When alpha-Ti is calculated with PBEsol+SOC, the density of states within about 0.2 eV of the Fermi level is 1.057 states/eV per atom and the mean Fermi velocity is 2.760 10⁵ m/s. When InNbO$_4$ (C2/m) is calculated with DFT-PBEsol, the hole mass (harmonic mean over directions) is 2.699 m_e. When MgZn$_2$O$_3$ (P2$_1$/m) is calculated with rigid-ion Morse (force field), the volume is 9 Å³/atom. When KYS$_2$ (R$\bar{3}$m) is calculated with DFT-PBE, the lowest optical phonon at the zone centre (negative if imaginary) is 99.08 cm⁻¹, the mean electronic relative permittivity is 4.772, the long-wavelength refractive index (mean over directions) is 2.184 and the birefringence (extraordinary less ordinary index) is -0.283. We ran DFT-PBEsol on TaWN$_2$ (P$\bar{6}$m2) (under biaxial strain of -0.75% in the (10$\bar{1}$0) plane) and found that its computed band gap is 0.0 eV. When Si$_2$C$_3$ (R3m) (at 6 gigapascals) is calculated with GFN1-xTB (tight binding) (remark: doubtful: it relaxed to a cell whose proportions differ from the given one's by over 8%), the density of states within about 0.2 eV of the Fermi level is 0.173 states/eV per atom. We ran DFT (r2SCAN) on NaLuSe$_2$ (R$\bar{3}$m) (same cell size and shape as NaLuS$_2$) and found that its lowest optical phonon at the zone centre (negative if imaginary) is 133.1 cm⁻¹. When an ultrathin sheet of PtZrTiS$_6$ (strained +1.5% along both in-plane axes) is calculated with DFT (r2SCAN), the hole mass (harmonic mean over directions) is 0.487 m_e, the energy relative to the unstrained cell is 3.815 meV/atom and the mean in-plane stress, positive in tension is 1.224 N/m. We ran DFT-PBEsol on SrZrNi$_{10}$ (P6/mmm) (remark: doubtful: it includes the strain energy of another functional's geometry) and found that its energy of formation is -0.1 eV/atom. We ran PET-OMat-S (machine-learned potential) on KAgMnS2 (I-4m2) (remark: not the ground state) and found that its bulk modulus is 28 GPa. When ordered Ta$_{0.5}$Nb$_{0.5}$C (R$\bar{3}$m) ((0001) in-plane biaxial strain of -1.5%, no out-of-plane cell relaxation) is calculated with DFT-PBE, the density of states within about 0.2 eV of the Fermi level is 0.316 states/eV per atom and the mean Fermi velocity is 7.888 10⁵ m/s. When AgGaSeTe (P3m1) (uniaxial strain ε = -2.4% along [0001]) is calculated with DFT-PBE, the density of states within about 0.2 eV of the Fermi level is 0.357 states/eV per atom and the mean Fermi velocity is 6.253 10⁵ m/s. When Mo3InSe3 (P63/m) (-3% uniaxial strain along [11-20]) is calculated with DFT-PBE, the lattice constant c is 4.521 Å, the density is 6.673 g/cm³, the mean distance to the nearest neighbour is 2.725 Å, the shortest distance from Se to its first shell of neighbours is 2.614 Å, the longest distance from Se to its first shell of neighbours is 2.713 Å and the mean transverse strain is 0.899 %. In the lab, unstrained Mo3InSe3 (hexagonal quasi-1D chain structure, P63/m) shows a = 8.854, c = 4.493 Å (X-ray diffraction). When SiC$_2$ (P$\bar{3}$m1) is calculated with DFT-PBEsol, the computed band gap is 0.0 eV. When an ultrathin sheet of Hf$_2$ZrTiN$_4$Br$_4$ is calculated with DFT-PBE (remark: doubtful), the ionization energy is 6.4 eV. When Cu$_4$InGa$_3$O$_8$ (P$\bar{3}$m1) ([11$\bar{2}$0]–[0001] shear strain: +0.75%) is calculated with CHGNet 0.3.0 (machine-learned potential), the energy relative to the unstrained cell is 0.033 meV/atom and the shear stress is 0.113 GPa.